At the LDA level, Cr1 Fe1 Ir2 [Pmmm, No. 47] (+3% (001) biaxial strain) shows a mL (most magnetic element) of 0.086 μ_B, a strain energy Es of 46.29 meV atom⁻¹ and a direction-averaged in-plane stress σip (positive for tension) of 18.92 GPa.
At the r²SCAN level, Cd3 Mg4 Mn1 S4 Te4 [Cm, No. 8] (+4.5% strain along the [010] axis, no transverse cell relaxation) shows an average distance from each atom to its closest neighbor of 2.594 angstrom, a d_min(Mg–first shell) of 2.462 angstrom and a longest Mg–X distance (X = first-shell neighbor) of 2.827 angstrom.
According to PET-OMat-S (machine-learned potential), TiWPtSi3 [Amm2] has a mean atomic volume of 15 Å³ per atom.
According to rVV10, C3H9IPb [P21/m, No. 11] has a calculated band gap of 2.8 eV.
At the r²SCAN level, Hf1 Sb1 Ti1 [P-62m, No. 189] shows a density ρ of 9.586 g/cm^3, an average distance from each atom to its closest neighbor of 2.797 angstrom, a lattice constant a of 7.302 angstrom, a c of 3.918 angstrom and an avg. NN distance at the Sb site (9 neighbors) of 2.859 angstrom.
According to PET-OMAD-S+D3(BJ) (machine-learned potential), C8H8I4 [P21/c, No. 14] has a mean atomic volume of 14 Å³ per atom.
According to r²SCAN, alpha-lithium nitride has a calculated band gap of 1.5 eV. In experiments on it, the band gap is 2.2 eV (300 K).
According to r²SCAN, Co7 Ni5 [Pmm2, No. 25] has a density of states within about 0.4 eV of the Fermi energy of 0.960 states/eV per atom, a spin polarisation in the vicinity of the Fermi level of -73.71 % and a highest spin magnetic moment among all atomic sites of 1.901 μ_B.
According to r²SCAN, Pb1 Se2 Sr1 [P4/mmm, No. 123] has an average electron effective mass of 0.17 m0.
At the WC level, N2 Ti1 V1 [C2/m, No. 12] shows a mean atomic volume of 9 Å³ per atom.
At the MACE-MPA-0 (machine-learned potential) level, TiMoNiSi3 [Amm2] shows a ΔEf of -0.4 eV atom⁻¹.
At the optB88-vdW level, Bi1 Co2 F9 [P321, No. 150] shows a density of states within about 0.4 eV of the Fermi energy of 0.719 states/eV per atom, a spin polarisation in the vicinity of the Fermi level of -49.38 % and a highest spin magnetic moment among all atomic sites of 2.852 μ_B.
According to GW (G0W0@r2SCAN), C10H2F4O2S [P-1] (at 2 GPa) has a calculated smallest valence-to-conduction band gap at the same k-point of 5.565 eV.
According to GW (G0W0@r2SCAN), an ultrathin sheet of Bi2 Ge2 S5 has a calculated smallest valence-to-conduction band gap at the same k-point of 1.159 eV.
According to GGA-PBEsol, iron tetraphosphide [C2221, No. 20] (remark: doubtful) has a hole effective mass mh* harmonically averaged over directions of 0.604 m0.
At the rVV10 level, C6H3I2NO3 [P-1, No. 2] shows a mean atomic volume of 14 Å³ per atom. Experiment gives C6H3I2NO3 (P-1) a volume of 14.42 Å³/atom (120 K, diffraction).
According to r2SCAN-L, CdCuAs [I41md] has a density of states within about 0.2 eV of the Fermi energy of 0.310 states/eV per atom.
At the GGA-PBEsol level, Co3 Mn1 [P4/mmm, No. 123] shows a ΔEf of 0.1 eV atom⁻¹.
At the GW (G0W0@PBEsol) level, Hf1 S4 Sn1 [P-3m1, No. 164] shows a calculated band gap of 1.9 eV.
According to LDA, Cs2AgBiBr6 [Fm-3m] (at 4.5 GPa) has an average electron effective mass of 0.27 m0.
At the PET-OMat-S (machine-learned potential) level, Al4 Co5 Ti3 [Pmm2, No. 25] (remark: without LO-TO splitting) shows a highest Γ-point phonon frequency of 422 cm⁻¹.
At the GGA-PBEsol level, Cu4 S3 Se1 [P-4m2, No. 115] shows a ΔEf of -0.2 eV atom⁻¹.
According to optB88-vdW, MgCoIrSn [F-43m] (on the lattice of MgRuIrSn) has a density of states within about 0.2 eV of the Fermi energy of 0.514 states/eV per atom, a Fermi velocity averaged over the Fermi surface of 4.211 10⁵ m/s, a spin polarisation in the vicinity of the Fermi level of 39.63 % and a highest spin magnetic moment among all atomic sites of 0.544 μ_B.
According to optB88-vdW, C12H20CoN2O12 [C2/m, No. 12] (0.5 GPa) has a magnetic moment per atom of 0.1 Bohr magnetons per atom.